With HSE06@PBE, we obtain for an atomically thin sheet of I$_{2}$Mg an ionization energy of 6.8 eV.
Experimentally, the (311) surface of Cu (Fm-3m) has a work function of 4.42 eV ((311) face). With PBE, we obtain for the (311) surface of Cu (Fm-3m) (14.0 Å film) a work function of 4.1 eV.
With PBEsol, we obtain for MgCdZr2Ni4In2 (Amm2) (remark: doubtful: the cell and its end members may not have kept one structure) an energy of mixing from MgZrNi2In and CdZrNi2In in the Cmmm structure of -1.105 meV/atom.
With PET-MAD-S 1.6 (machine-learned potential), we obtain for the (010) face of GeSiTi (Fdd2) (8.6 Å slab) a surface energy of 1.7 J/m2.
With PET-OMat-S (machine-learned potential), we obtain for Fe4CoNi2 (R-3m) a bulk modulus of 166 GPa.
With PBEsol, we obtain for Al$_{2}$GaP$_{3}$ (I$\bar{4}$m2) a calculated band gap of 1.4 eV.
Calculations on Al$_{2}$AsGa$_{2}$P$_{3}$ (Pmm2) with PET-OMat-S (machine-learned potential) yield a bulk modulus of 74 GPa.
With PBEsol, we obtain for a substitutional vanadium impurity at the Mn site in Co$_{2}$GeMn (Fm$\bar{3}$m) (dopant: V, 12.5%) a lattice constant a of 5.660 Å, a mean distance from the doped site to its 8 nearest neighbours of 2.419 Å and a change in volume per atom of 0.455 %.
Calculations on the neutral Ni vacancy (next to 3 Cd, 2 Ni and 6 Ti) in CdNiTi (P$\bar{6}$2m) (27-atom supercell) with PBEsol yield a density of states within about 0.4 eV of the Fermi level of 0.981 states/eV per atom.
Calculations on the neutral Si vacancy in B20 CoSi (P2$_{1}$3) (silicon-rich, 32 atoms/cell) with PBE (remark: doubtful: it includes the strain energy of another functional's geometry) yield a formation energy of 2.4 eV.
Experimentally, CsFO2S (Pnma) has a = 7.91, b = 6.661, c = 7.989 Å (powder, on the paper's own axes). With PBEsol, we obtain for α-CsFO$_{2}$S a lattice constant a of 8.896 Å, a lattice constant b of 6.319 Å, a lattice constant c of 7.839 Å, a density of 3.256 g/cm³, a mean distance to the nearest neighbour of 1.862 Å and a shortest distance between two atoms of 1.482 Å.
In experiments on the (001) surface of ClNa (Fm-3m), the surface energy is 0.3 J/m² ((001) face, extrapolated to 0 K, cleavage or contact angle). Calculations on the (001) face of ClNa (11.2 Å slab) with PBEsol yield a surface energy of 0.2 J/m2.
Calculations on the (10-11) surface of rhombohedral Sb (R-3m) (3.6 Å film) with optB86b-vdW yield a calculated smallest direct gap of 0.208 eV.
Calculations on the (100) face of Co$_{3}$Pd (Imm2) (6.4 Å slab) with PBEsol yield a work function of 4.6 eV.
With PBEsol, we obtain for the neutral N vacancy in BrN$_{2}$ScV$_{2}$ (P$\bar{6}$m2) (pure-element reservoirs, 24-atom supercell) a formation energy of 3.7 eV.
Calculations on the (010) surface of Ni2GeSi (P21/m) (5.1 Å film) with PBEsol yield a density of states within about 0.2 eV of the Fermi level of 0.546 states/eV per atom.
Calculations on AgSbTeSe (I-4m2) with r2SCAN yield a formation energy of -0.1 eV/atom.
Calculations on SnPbSi2 (P3m1) with LDA yield a density of 5.808 g/cm³, a mean distance to the nearest neighbour of 2.596 Å, a lattice constant a of 4.246 Å, a lattice constant c of 6.998 Å, a mean distance from Si to its 4 nearest neighbours of 2.608 Å and a mean distance from Pb to its 4 nearest neighbours of 2.627 Å.
With PBEsol, we obtain for Rh₂LiAuPb₈ (P422) a density of states within about 0.4 eV of the Fermi level of 0.503 states/eV per atom and an energy of mixing from RhAuPb4 and RhLiPb4 in the I422 structure of 0.904 meV/atom.
With PBE, we obtain for the (010) surface of TiPdSi2 (Pmn21) (17.2 Å film) a work function of 4.6 eV.
Calculations on Cd$_{3}$SSe$_{2}$TeZn (Cm) with r2SCAN yield a formation energy of -0.7 eV/atom.
With LDA, we obtain for a sheet of Sb2SeTe2 (R3m) (1 layer) (remark: doubtful) an ionization energy of 5.7 eV.
With PBE, we obtain for the neutral Sn vacancy (next to 2 Si and 2 Sn) in SiSn (Ama2) (48-atom supercell) a density of states within about 0.4 eV of the Fermi level of 0.397 states/eV per atom.
Calculations on the (001) face of N$_{2}$Sr (I4/mmm) (12.6 Å slab) with PBE yield a density of states within about 0.2 eV of the Fermi level of 0.562 states/eV per atom.
Calculations on monoclinic Cu$_{2}$GeS$_{3}$ with r2SCAN yield a shortest distance between two atoms of 2.209 Å.
Calculations on MoP$_{2}$ (Cmc2$_{1}$) with PBEsol yield a formation energy of -0.6 eV/atom.
With PBE, we obtain for the (010) surface of SrLaPd4As4 (C2/m) (8.6 Å film) a calculated band gap of 0.0 eV.
Calculations on the neutral Ti vacancy in Hf$_{2}$N$_{4}$TiZr (C2/m) (32-atom supercell) with r2SCAN+D3(BJ) yield a density of states within about 0.4 eV of the Fermi level of 0.294 states/eV per atom.
With PBEsol, we obtain for the (110) face of CsCl-type RuZr (18.3 Å slab) a density of states within about 0.2 eV of the Fermi level of 0.524 states/eV per atom.
Measurements on Ir2ZnB2 (I4/mmm) find a volume of 11.08 Å³/atom (diffraction). With PBEsol, we obtain for Ir2ZnB2 (I4/mmm) a volume of 11 Å³/atom.
Experimentally, bulk YN (Fm-3m) has a smallest direct gap of 1.45 eV (powder, optical absorption edge). With HSE06@PBE, we obtain for the (001) surface of rock-salt YN (Fm-3m) (12.3 Å film) a calculated smallest direct gap of 1.349 eV.
With r2SCAN, we obtain for S substituting for N in Hf2CN (R-3m) (1 in 7) a density of states within about 0.4 eV of the Fermi level of 0.228 states/eV per atom.